Simulation summary

Calculations on Al2 In1 Ni3 (space group P4/mmm) with HSE06 hybrid DFT yield an average DOS within approximately ±0.2 eV of the Fermi level of 0.269 states/eV per atom.
With DFT (PBEsol), we obtain for Ga4 N1 P2 Sb1 (space group P3m1) (+2% [1-100] uniaxial strain) a lowest Γ-point phonon frequency excluding acoustic modes (imaginary reported as negative) of 41.86 cm⁻¹.
With DFT (PBEsol), we obtain for C2 Ge1 Si3 (space group I-4m2) (biaxially strained by -1.5% in the (100) plane) an average DOS within approximately ±0.2 eV of the Fermi level of 0.186 states/eV per atom, a polarization-averaged intraband plasma energy of 4.476 eV, a direction-averaged ρλ of 19.46 10⁻¹⁶ Ω m², an elastic strain energy of 5.410 meV atom⁻¹ and a mean in-plane stress σ∥ (positive = tensile) of -4.253 GPa.
With BEEF-vdW, we obtain for Ir3Ga2Al (space group P4/mmm) a ΔEf of -0.57 eV per atom.
Calculations on CdHg3Te4 (space group Amm2) (+5.4% shear strain between [001] and [100]) with r2SCAN meta-GGA (remark: without LO-TO splitting) yield a highest Γ-point phonon frequency of 142 cm⁻¹.
In the lab, Ge1 Mn2 S4 (orthorhombic, Pnma) shows an ordered moment of 4.7 μB (for Mn, 4.2 K). With TASK, we obtain for Ge1 Mn2 S4 (space group I-42m) a maximum spin magnetic moment on a single atom of 4.218 μ_B.
With DFT-LDA, we obtain for SiSn (space group P-6m2) (remark: doubtful: the gap is so narrow that the bands may be crossed or inverted) a theoretical band gap of 0.08 eV.
Calculations on Zr5C2N3 (space group P-6m2) with r2SCAN meta-GGA yield a theoretical band gap of 0.00 eV.
Calculations on ZnPtAl5 (space group P4/mmm) (on the lattice of MgPtAl5) with r²SCAN-L yield a theoretical band gap of 0.00 eV.
Calculations on Se6 Sn2 Ti1 (space group C2/m) (biaxially strained by -3% in the (001) plane) with optB88-vdW yield a volume per atom of 24.7 A^3/atom.
With PET-OMAD-S (machine-learned potential), we obtain for chalcopyrite BeSnAs2 a volume per atom of 21.9 A^3/atom.
With r²SCAN+rVV10, we obtain for Ge1 Se1 Sn1 Te1 (space group P21/m) a cell length a of 4.822 Å, a cell parameter along the b axis of 4.096 Å, a c of 11.41 Å, a density ρ of 5.866 g/cm³, a mean distance to the closest neighbouring atom of 2.693 Å and a lattice angle β of the conventional cell of 90.52 deg.
With DFT (PBEsol), we obtain for As1 Ba1 Pt2 (space group I-42d) (-3% [110] uniaxial strain) (remark: without LO-TO splitting) a highest Γ-point phonon frequency of 324 cm⁻¹.
With DFT-LDA, we obtain for Ag2 Hf1 (space group P4/nmm) a lowest Γ-point phonon frequency excluding acoustic modes (imaginary reported as negative) of 75.42 cm⁻¹.
With r2SCAN meta-GGA, we obtain for Hf4 N1 (space group Pm-3m) (-2.25% [001] uniaxial strain) a volume per atom of 18.1 A^3/atom.
Calculations on TaSbO5 (space group P4/nmm) with rMS-RPBEl (remark: doubtful: it includes the strain energy of another functional's geometry) yield a ΔEf of -1.74 eV per atom.
Calculations on Re1 Rh1 Zr2 (space group P4/mmm) (at the lattice parameters of Zr2FeRh) with DFT (PBEsol) (remark: doubtful) yield an average electron speed at the Fermi level of 4.664 10⁵ m/s.
Calculations on YScInGa (space group F-43m) with r2SCAN meta-GGA yield an average DOS within approximately ±0.2 eV of the Fermi level of 0.501 states/eV per atom and an average electron speed at the Fermi level of 4.179 10⁵ m/s.
Calculations on Ag2 In2 Se3 Te3 Zr2 (space group Pm) with DFT (PBEsol) yield a Voigt–Reuss–Hill shear modulus of 17.46 GPa, a Hill-averaged Young's modulus of 44.64 GPa, a frequency of the highest optical mode at Γ in the computed cell of 221.4 cm⁻¹, an energy relative to the composition-weighted average of AgInZrTe3 and AgInZrSe3 in their P21/m forms of 31.63 meV atom⁻¹, a Hill-averaged Poisson ratio of 0.278 and a longitudinal sound velocity vl (polycrystalline) of 2.952 km s⁻¹.
With vdW-DF3-opt1, we obtain for Hf1 O4 Sr2 (space group Pbam) (biaxially strained by +3% in the (001) plane) a volume per atom of 15.3 A^3/atom.
As measured, MgMoO4 (C2/m) has a volume of 13.23 Å³/atom (293 K, diffraction). With r²SCAN+D3(BJ), we obtain for magnesium molybdate (space group C2/c) a volume per atom of 11.1 A^3/atom.
Calculations on Ca2 Hf1 P1 Sb3 Zr1 (space group Pm) with rev-vdW-DF2 yield an average DOS within approximately ±0.4 eV of the Fermi level of 0.267 states/eV per atom and an energy relative to the composition-weighted average of Ca2HfZrSb4 and Ca2HfZrP4 in their P2/m forms of 35.30 meV atom⁻¹.
With PET-OMat-S (machine-learned potential), we obtain for Ag1 Ca6 Pt1 (space group Amm2) (remark: without LO-TO splitting) a highest Γ-point phonon frequency of 187 cm⁻¹.
With MACE-MPA-0 (machine-learned potential), we obtain for C2 N3 V2 W3 (space group P-6m2) a Voigt–Reuss–Hill shear modulus of 140.5 GPa, a Hill-averaged Young's modulus of 376.6 GPa, a C11 of 593.3 GPa, a C12 of 291.6 GPa, a C13 of 260.9 GPa and a C33 of 735.7 GPa.
Calculations on NbNi4Ga (space group C2/m) (+2% biaxial strain in the (010) plane, other dimensions held) with r²SCAN-L yield an average DOS within approximately ±0.2 eV of the Fermi level of 0.742 states/eV per atom.
With r²SCAN+SOC, we obtain for silver aluminum diselenide (space group P-4m2) (ε_biax = +1.5% in the (001) plane, all other strains zero) an elastic strain energy of 4.197 meV atom⁻¹ and a mean in-plane stress σ∥ (positive = tensile) of 1.789 GPa.
Calculations on Cs1 S4 Tl1 Y2 (space group P-6m2) with MACE-MPA-0 (machine-learned potential) (remark: without LO-TO splitting) yield a highest Γ-point phonon frequency of 305 cm⁻¹.
With HSE06 hybrid DFT, we obtain for Ba2 Co1 Cu2 O2 S2 (space group I4/mmm) (3 GPa) a magnetization M of 0.30 μB per atom.
With HSE06 hybrid DFT, we obtain for Al2 Ca1 Te4 (space group I422) a theoretical min. direct gap of 2.180 eV.
Calculations on BaAgSeF (space group P4/nmm) with AK13 yield a theoretical min. direct gap of 2.590 eV.
With DFT (PBEsol), we obtain for Ge4 Ir1 Pd1 (space group P4/mmm) (remark: without LO-TO splitting) a highest Γ-point phonon frequency of 222 cm⁻¹.
Calculations on Cu1 In2 Li1 Se4 (space group I-42m) with TASK yield an average electron effective mass of 0.19 m_e.